When TiO2 (I41/amd) is measured, the volume is 11.36 Å³/atom (diffraction). PBEsol predicts that anatase TiO2 [I41/amd] has a cell volume per atom of 11.3 Å^3/atom.
PBE gives orthorhombic CoGe2Ni2Si4 [Imm2, orthorhombic] a cell volume per atom of 13.9 Å^3/atom.
As measured, AsNi (P63/mmc) has a volume of 14.07 Å³/atom (diffraction). r2SCAN gives nickeline (AsNi) [P63/mmc, hexagonal] a cell volume per atom of 14.1 Å^3/atom.
As measured, Co2SnTi (Fm-3m) has a volume of 13.96 Å³/atom (diffraction). SevenNet-l3i5 (machine-learned potential) predicts that L21 Co2SnTi has a cell volume per atom of 14.1 Å^3/atom.
PET-OMat-S (machine-learned potential) predicts that monoclinic Al2AsBGa3Sb5 [Cm, monoclinic] has a cell volume per atom of 26.9 Å^3/atom.
PBEsol predicts that tetragonal HfNi2Si2 [I4/mmm, tetragonal] has a cell volume per atom of 13.2 Å^3/atom.
r2SCAN predicts that orthorhombic O4SnTi [Pmmm, orthorhombic] has a cell volume per atom of 11.3 Å^3/atom.
GFN1-xTB (tight binding) predicts that tetragonal AlInP2 [P-4m2, tetragonal] has a cell volume per atom of 23.8 Å^3/atom.
PBEsol predicts that triclinic Cd6Hg2MgSe10Zn [P1, triclinic] has a cell volume per atom of 27.4 Å^3/atom.
r²SCAN+D3(BJ) gives monoclinic In2SSe [Pm, monoclinic] a cell volume per atom of 28.2 Å^3/atom.
PBE predicts that orthorhombic O4SiTi [Cmmm, orthorhombic] has a cell volume per atom of 9.4 Å^3/atom.
In the lab, BaSi2 (P-3m1) shows a volume of 25.20 Å³/atom (diffraction). PBE predicts that EuGe2-type BaSi2 has a cell volume per atom of 25.7 Å^3/atom.
vdW-DF-C09 gives In3Al2N5 [Cm] a cell volume per atom of 13.5 Å^3/atom.
MACE-MPA-0 (machine-learned potential) gives tetragonal C3HfTa2 [I4/mmm, tetragonal] a cell volume per atom of 11.6 Å^3/atom.
r2SCAN predicts that monoclinic AlGa2In3P6 [C2, monoclinic] has a cell volume per atom of 22.9 Å^3/atom.
Experimentally, Cl2Zn (P21/c) has a volume of 25.33 Å³/atom (diffraction). SevenNet-l3i5 (machine-learned potential) gives tetragonal Cl2Zn [I-42d, tetragonal] (remark: doubtful: it relaxed to a cell whose proportions differ from the given one's by over 8%) a cell volume per atom of 30.2 Å^3/atom.
PBE predicts that β-AlGaO3 [C2/m] has a cell volume per atom of 10.2 Å^3/atom.
PET-MAD-S 1.6 (machine-learned potential) gives tetragonal La2MgZn [P4/mmm, tetragonal] a cell volume per atom of 28.9 Å^3/atom.
r2SCAN gives triclinic AlGa6InN8 [P1, triclinic] a cell volume per atom of 11.8 Å^3/atom.
WC gives orthorhombic GaIn3PSb3 [Amm2, orthorhombic] a cell volume per atom of 31.1 Å^3/atom.
PET-OMat-S (machine-learned potential) predicts that cubic CdNi2O4 [Fd-3m, cubic] has a cell volume per atom of 11.6 Å^3/atom.
Experimentally, HgTe (F-43m) has a volume of 34.01 Å³/atom (diffraction). Stillinger-Weber (force field) predicts that wurtzite HgTe has a cell volume per atom of 33.7 Å^3/atom.
Experimentally, Ca2CuO2Cl2 (I4/mmm) has a volume of 15.99 Å³/atom (diffraction). PBE gives Ca2CuO2Cl2 [I4/mmm] a cell volume per atom of 16.6 Å^3/atom.
r2SCAN gives Nb2Ti2CN3 [I4/mmm] a cell volume per atom of 10.3 Å^3/atom.